formula; space group; system; theory; result; measured
ScRhAu4; C2/m; -; TM; density of states within about 0.2 eV of the Fermi level 0.548 states/eV per atom; -
nickel monosilicide (NiSi); Pmmn; -; DFT-PBEsol; "density of states within about 0.2 eV of the Fermi level 0.232 states/eV per atom; mean Fermi velocity 4.624 10⁵ m/s; Drude plasma energy (mean over directions) 3.939 eV; resistivity times mean free path, ρλ (mean over directions) 18.40 10⁻¹⁶ Ω m²"; NiSi (Pnma): plasma energy = 3.8 eV (Drude fit to optical constants)
FeCr3W2; Amm2; -; r2SCAN+rVV10; "density of states within about 0.2 eV of the Fermi level 0.716 states/eV per atom; spin polarisation near the Fermi level 28.76 %; largest spin moment on one atom 2.366 μB"; -
AuRhHf2; P4/mmm; cell parameters taken from Hf2RhZn; r2SCAN+SOC; "density of states within about 0.2 eV of the Fermi level 0.830 states/eV per atom; mean Fermi velocity 5.079 10⁵ m/s"; -